Calculated properties

Q: What does PBE+D3(BJ) give for HfSSe (P3m1, trigonal) (+1.5% shear strain between [0001] and [1-100])?
A: The strain energy E<sub>s</sub> is 0.205 meV atom⁻¹ and the tangential stress is 0.182 GPa.

Task: estimate the revPBE result for the Cs-Bi compound Cs<sub>3</sub>Bi<sub>2</sub> (C2/c, monoclinic) (-1% uniaxial strain along [100]).
Answer: DOS near E<sub>F</sub> (about ±0.2 eV) 1.177 states/eV per atom

Task: estimate the SevenNet-0 (machine-learned potential) result for InGa<sub>2</sub>PBi<sub>2</sub> (I-4m2, tetragonal) (+2% uniaxial strain along [100], other dimensions held).
Answer: strain energy E<sub>s</sub> 1.328 meV atom⁻¹ and stress along the uniaxial loading direction (positive for tension) 0.689 GPa

Q: What does DFT-r2SCAN give for YAlO3 (R-3c)?
A: The hole eff. mass (directional harmonic avg.) is 0.964 m_e.

Task: estimate the DFT-PBEsol result for D022 VNi<sub>3</sub> (I4/mmm, tetragonal) (at 4.5 GPa).
Answer: volume per atom 10.6 Å³/atom
In experiments on VNi3 (I4/mmm) at ambient pressure, the volume is 11.14 Å³/atom (diffraction).

Task: estimate the HSE06@PBE result for ZrPtS<sub>4</sub> (zirconium platinum sulfide) (P2/m, monoclinic) (+2.25% shear strain between [010] and [001]).
Answer: calculated minimum direct band gap 1.630 eV

Task: estimate the PBE+U result for CsCrOF<sub>3</sub> (Pbam, orthorhombic).
Answer: a-axis length 9.248 Å, b-axis lattice constant 11.73 Å and c 3.963 Å

Task: estimate the rVV10 result for GeSc<sub>2</sub>SeTe<sub>3</sub> (R3m, rhombohedral) (remark: doubtful: it includes the strain energy of another functional's geometry).
Answer: E<sub>f</sub> -0.37 eV/atom

Task: estimate the DFT-PBE result for Sr<sub>2</sub>HfTiO<sub>6</sub> (strontium hafnium titanium oxide) (I4/m, tetragonal).
Answer: E<sub>f</sub> -3.37 eV/atom

Q: What does DFT-PBEsol give for Ge<sub>3</sub>SiO<sub>8</sub> (Immm, orthorhombic)?
A: The CBM effective mass is 0.28 m_e.

Task: estimate the DFT-PBE result for Hf3NbO8 (Pm-3m) (at 4.5 GPa).
Answer: volume per atom 10.5 Å³/atom

Q: What does DFT-PBE give for the La-Fe-Sn compound LaFe<sub>3</sub>Sn<sub>2</sub> (P6/mmm, hexagonal) (on the lattice of LaRu3Sn2)?
A: The total magnetic moment per atom is 1.06 μB per atom.

Task: estimate the DFT-PBE result for the Lu-Pd compound LuPd<sub>3</sub> (Pm-3m, cubic).
Answer: volumetric mass density 11.98 g/cc, mean NN distance 2.893 Å, a-axis length 4.091 Å and mean Lu-site bond distance (CN = 12) 2.893 Å
Experimentally, it has a = 4.029 Å (diffraction).

Task: estimate the DFT-PBE result for the Pt-Ni-Cd compound Pt<sub>2</sub>NiCd (C2/m, monoclinic) (+1% biaxial strain in the (010) plane, other dimensions held).
Answer: DOS near E<sub>F</sub> (about ±0.2 eV) 1.106 states/eV per atom, Fermi velocity averaged over the Fermi surface 2.973 10⁵ m/s, strain energy E<sub>s</sub> 4.330 meV atom⁻¹ and average in-plane normal stress (+ tensile, − compressive) 4.098 GPa

Task: estimate the DFT-PBEsol result for Mn<sub>2</sub>CoNiP<sub>2</sub> (manganese cobalt nickel phosphide) (P2<sub>1</sub>/m, monoclinic) (+4.5% shear strain between [001] and [010]).
Answer: mean NN distance 2.217 Å, d<sub>min</sub>(Ni–first shell) 2.172 Å and distance from Ni to its farthest first-shell neighbor 2.735 Å

Q: What does PBE+D3(BJ) give for Sn<sub>2</sub>S<sub>3</sub>Se (Cm, monoclinic)?
A: The volume per atom is 23.4 Å³/atom.

Task: estimate the DFT-PBE result for wurtzite indium monoantimonide (+1.2% uniaxial strain along [11-20]).
Answer: c 7.686 Å, volumetric mass density 5.348 g/cc, mean NN distance 2.872 Å, d<sub>min</sub>(In–first shell) 2.872 Å, distance from In to its farthest first-shell neighbor 2.882 Å and ⟨ε<sub>⊥</sub>⟩ -0.324 %
As measured, InSb (P63mc) has a = 4.571, c = 7.522 Å (nanostructure, X-ray diffraction). As measured, unstrained InSb (F-43m) has a density of 5.77 g/cm³ (300 K).

Task: estimate the rev-vdW-DF2 result for SnPbBr<sub>4</sub> (tin lead bromide) (P2/m, monoclinic).
Answer: CBM effective mass 0.39 m_e

Task: estimate the DFT-PBEsol result for the Fe-Co-Pt compound Fe<sub>3</sub>Co<sub>3</sub>Pt<sub>2</sub> (Pmmm, orthorhombic) (+2.25% uniaxial strain along [100]) (remark: doubtful).
Answer: stress along the uniaxial loading direction (positive for tension) 3.652 GPa

Task: estimate the rigid-ion Morse (force field) result for magnesium metasilicate (Imm2, orthorhombic) (started as Cm).
Answer: volume per atom 9.1 Å³/atom
In the lab, MgSiO3 (Pbca) shows a volume of 10.41 Å³/atom (diffraction).

Q: What does PET-OMat-S (machine-learned potential) give for Nb<sub>4</sub>Pd<sub>3</sub>P<sub>8</sub> (niobium palladium phosphide) (P-4m2, tetragonal)?
A: The volume per atom is 15.5 Å³/atom.

Q: What does DFT-r2SCAN give for lutetium orthoniobate (P2/c, monoclinic)?
A: The calculated minimum direct band gap is 4.047 eV.

Q: What does GFN1-xTB (tight binding) give for elemental silicon (C2/m, monoclinic) (+1.6% biaxial strain in the (001) plane)?
A: The strain energy E<sub>s</sub> is 4.379 meV atom⁻¹ and the average in-plane normal stress (+ tensile, − compressive) is 1.874 GPa.

Task: estimate the DFT-r2SCAN result for Ni (Fm-3m) (spins ferromagnetic) (remark: doubtful: the average over energy may be far from the value at the Fermi level itself, and can even change the other way).
Answer: DOS near E<sub>F</sub> (about ±0.4 eV) 1.281 states/eV per atom and spin polarization near the Fermi level -78.05 %

Q: What does PET-MAD-S 1.6+D3(BJ) (machine-learned potential) give for Hg<sub>2</sub>MgZnS<sub>4</sub> (mercury magnesium zinc sulfide) (P3m1, trigonal) (P3m1 order with 30% unlike pairs)?
A: The volume per atom is 23.1 Å³/atom.

Q: What does DFT-PBEsol give for the Fe-Pt-Pd-Ni compound Fe<sub>4</sub>PtPdNi<sub>2</sub> (Pmm2, orthorhombic) (-4.5% biaxial strain in the (100) plane, other dimensions held) (remark: doubtful)?
A: The DOS near E<sub>F</sub> (about ±0.2 eV) is 0.898 states/eV per atom and the strain energy E<sub>s</sub> is 80.20 meV atom⁻¹.

Task: estimate the MACE-MPA-0 (machine-learned potential) result for ReMoO<sub>6</sub> (rhenium molybdenum oxide) (Pmm2, orthorhombic) (-1.5% uniaxial strain along [010]).
Answer: strain energy E<sub>s</sub> 3.901 meV atom⁻¹ and stress along the uniaxial loading direction (positive for tension) -5.762 GPa

Task: estimate the DFT-PBEsol result for orthorhombic lanthanum orthotantalate.
Answer: volume per atom 13.5 Å³/atom
When LaTaO4 (Cmc21) is measured, the volume is 13.63 Å³/atom (diffraction).

Task: estimate the DFT (LDA) result for TeMoO6 (P4/mbm) (at 20 GPa) (remark: doubtful).
Answer: hole eff. mass (directional harmonic avg.) 1.808 m_e

Q: What does HSE06@PBE give for InAlN<sub>2</sub> (indium aluminum nitride) (P3m1, trigonal) (+1.2% shear strain between [1-100] and [0001])?
A: The calculated band gap is 1.24 eV.
When Al0.5In0.5N (alloy, wurtzite, P63mc) is measured, the optical gap is 2.56 eV (film, sputtered on sapphire, degenerate n-type 10^20-10^21 cm-3, Burstein-Moss shifted).

Q: What does EAM (force field) give for the Ti-Co-Al compound TiCo<sub>4</sub>Al (F-43m, cubic)?
A: The lowest ω<sub>opt</sub>(Γ) (< 0 if imaginary) is 45.00 cm⁻¹.

Task: estimate the PET-OMat-S (machine-learned potential) result for the Eu-Pd-Sn compound EuPd<sub>2</sub>Sn<sub>2</sub> (P4/nmm, tetragonal) (-1.5% biaxial strain in the (100) plane).
Answer: strain energy E<sub>s</sub> 3.233 meV atom⁻¹ and average in-plane normal stress (+ tensile, − compressive) -1.509 GPa